Computed values

PET-MAD-S 1.6 (machine-learned potential) predicts that HgCd2Zn3Te6 [P3m1, #156] has a bulk modulus B_0 of 42 GPa.
CAM-B3LYP predicts that Sr4HfPbO8 [P2/m] has a Voigt–Reuss–Hill shear modulus of 58.00 GPa, an aggregate Young's modulus Y (VRH) of 149.1 GPa, a highest phonon frequency at q = 0 for the cell used in the calculation of 644.5 cm-1, a Poisson's ratio (Hill) of 0.285, a v_L (polycrystal) of 5.365 km s⁻¹ and a polycrystalline shear wave velocity of 2.940 km s⁻¹.
PET-MAD-S 1.6 (machine-learned potential) predicts that AlCu2Ba [R-3m, #166] (under uniaxial strain of +2.25% in the [0001] direction) has a lowest ω_opt(Γ) (< 0 if imaginary) of 50.59 cm-1.
PET-MAD-S 1.6 (machine-learned potential) predicts that In3BN2As2 [Cm, #8] (remark: without LO-TO splitting) has a highest optical phonon frequency at Γ of 860 cm-1.
r²SCAN predicts that TlLaO3 [P6_3/mmc, #194] (at the lattice parameters of LaInO3) has a calculated E_gap of 1.62 eV.
RS-DDH gives ordered KBr0.5I0.5 [R-3m, #166] a calculated lowest direct bandgap of 6.218 eV.
HSE gives wurtzite boron nitride (under +3.38% shear between [1-100] and [11-20]) (remark: without LO-TO splitting) a highest optical phonon frequency at Γ of 1159 cm-1. In experiments on unstrained BN (hexagonal layered (h-BN), P63/mmc), the highest zone-centre phonon is 1365 cm⁻¹ (powder, Raman spectroscopy).
HSE06+D3(BJ) gives W2MoS6 [Cm] (-1.2% biaxial strain in the (001) plane) a volume of 16.3 Å³ per atom.